Calculated properties

Calculations on AgTa<sub>2</sub>ZrN (P4/nmm) (NSP calculation) with r²SCAN yield an average volume per atom of 15.7 Å^3/atom.

With r²SCAN, we obtain for AuAg<sub>24</sub>Sr<sub>7</sub>F<sub>48</sub> (Cmm2) an average volume per atom of 16.9 Å^3/atom.

Calculations on PbZn<sub>3</sub>PdHf<sub>9</sub> (P6<sub>3</sub>/mmc) with r2SCAN+rVV10 yield an average volume per atom of 20.3 Å^3/atom.

With r²SCAN, we obtain for double perovskite IrCaBa<sub>2</sub>O<sub>6</sub> an average volume per atom of 14.7 Å^3/atom. Experimentally, IrCaBa2O6 (Fm-3m) has a volume of 14.63 Å³/atom (298 K, diffraction).